Simulation summary

Q: What does r2SCAN give for ruthenium dinitride (Pnnm)?
A: The average volume per atom is 9.0 Å3/atom.

Task: estimate the r²SCAN+D3(BJ)-ATM result for Sn2HfS3Se3 (P3m1).
Answer: average volume per atom 24.6 Å3/atom

Q: What does r2SCAN give for BaIrO2 (barium iridium oxide) (Cmcm)?
A: The average volume per atom is 17.2 Å3/atom.

Task: estimate the PBEsol result for Co2Sn2Ge (P-3m1).
Answer: average volume per atom 16.0 Å3/atom

Task: estimate the SCAN result for Cs2PdS2 (cesium palladium sulfide) (Immm).
Answer: average volume per atom 29.1 Å3/atom

Q: What does SevenNet-0 (machine-learned potential) give for V3Mo5 intermetallic (P4/mmm)?
A: The average volume per atom is 14.9 Å3/atom.

Q: What does PET-OMat-S (machine-learned potential) give for Mo2SiGe (Cmmm)?
A: The average volume per atom is 15.2 Å3/atom.

Task: estimate the PET-OMAD-S (machine-learned potential) result for silica (Ibam) (-2.4% uniaxial strain along [100]).
Answer: average volume per atom 13.0 Å3/atom
When unstrained SiO2 (P3221) is measured, the volume is 12.55 Å³/atom (diffraction).

Q: What does revTPSS give for MgSO4 (I-4)?
A: The average volume per atom is 17.6 Å3/atom.
As measured, MgSO4 (Pnma) has a volume of 11.35 Å³/atom (diffraction).

Task: estimate the LDA result for VAu7 intermetallic (Fm-3m).
Answer: average volume per atom 16.3 Å3/atom

Q: What does r²SCAN+rVV10 give for nickel orthovanadate (P-1)?
A: The average volume per atom is 10.7 Å3/atom.
When Ni3V2O8 (Cmce) is measured, the volume is 10.65 Å³/atom (diffraction).

Task: estimate the PBEsol result for LiZnPtSn intermetallic (F-43m).
Answer: average volume per atom 15.6 Å3/atom

Task: estimate the PET-OMAD-S (machine-learned potential) result for YRhCuSi2 (I-4m2).
Answer: average volume per atom 15.7 Å3/atom

Task: estimate the PET-OMat-S (machine-learned potential) result for InLiSn intermetallic (F-43m).
Answer: average volume per atom 23.4 Å3/atom
In experiments on it, the volume is 24.80 Å³/atom (diffraction).

Task: estimate the r2SCAN result for PbSi3CGe3 (Pmm2).
Answer: average volume per atom 20.3 Å3/atom

Task: estimate the r²SCAN+SOC result for NbWSi (niobium tungsten silicide) (Fmmm).
Answer: average volume per atom 15.3 Å3/atom

Task: estimate the PET-OMat-S (machine-learned potential) result for Mg4CdZnO6 (P-3m1) (-2.4% uniaxial strain along [0001]).
Answer: average volume per atom 10.3 Å3/atom

Task: estimate the HSE06 result for rocksalt niobium carbide (-1% biaxial strain in the (110) plane).
Answer: average volume per atom 10.9 Å3/atom
Experiment gives unstrained NbC (Fm-3m) a volume of 11.16 Å³/atom (diffraction).

Q: What does r²SCAN-L give for Mo (Im-3m)?
A: The average volume per atom is 15.8 Å3/atom.
Experiment gives it a volume of 15.58 Å³/atom (diffraction).

Q: What does MACE-MPA-0 (machine-learned potential) give for Hf3Nb5Ru4 intermetallic (I4/mmm)?
A: The average volume per atom is 17.4 Å3/atom.

Task: estimate the BEEF-vdW result for Ta2VMo (Fm-3m).
Answer: average volume per atom 16.5 Å3/atom

Task: estimate the HISS result for YCo2Zn intermetallic (R3m) (remark: doubtful: it relaxed to a cell whose proportions differ from the given one's by over 8%).
Answer: average volume per atom 18.3 Å3/atom

Q: What does TM give for Mg4Te3O (P-43m)?
A: The average volume per atom is 25.9 Å3/atom.

Task: estimate the r2SCAN result for Hf3Zn intermetallic (Pm-3m).
Answer: average volume per atom 19.7 Å3/atom